Calculated properties

BaTeO3 (space group P-1, No. 2) was studied in DFT-HSE06, where its bandgap calculated with the HSE06 hybrid functional equals 3.79 eV. When BaTeO3 (P21/m) is measured, the band gap is 3.7 eV (powder, diffuse reflectance).
Na4Ti3OsO12 (space group Pc, No. 7) was studied in DFT-HSE06, where its bandgap calculated with the HSE06 hybrid functional equals 1.50 eV.
Within DFT-HSE06, ThCu2P2 (space group P-3m1, No. 164) is found to have a bandgap calculated with the HSE06 hybrid functional of 0.38 eV.